{"compound": "Sc3SiC3", "space_group": "No. 63", "method": "r2SCAN", "mean Sc Bader volume [Å^3]": 10.1, "mean Si Bader volume [Å^3]": 10.9, "mean C Bader volume [Å^3]": 17.2}
{"compound": "C12H16FeN2O8", "space_group": "No. 2", "experiment": "volume = 9.07 Å³/atom (293 K, diffraction)", "method": "r2SCAN+rVV10", "volume per atom [Å³/atom]": 8.5}
{"compound": "Ni3Co", "space_group": "No. 194", "method": "r2SCAN", "Ni quadrupolar coupling constant CQ (absolute value) [MHz]": 1.97, "frequency of the uppermost Ni NQR line [MHz]": 1.06}
{"compound": "LuLi3I6", "space_group": "No. 5", "method": "r2SCAN+rVV10", "Vzz at the Lu nucleus [×10²¹ V/m²]": -1.83, "ηQ(Lu)": 0.03, "Lu quadrupolar coupling constant CQ (absolute value) [MHz]": 154, "frequency of the uppermost Lu NQR line [MHz]": 33.1}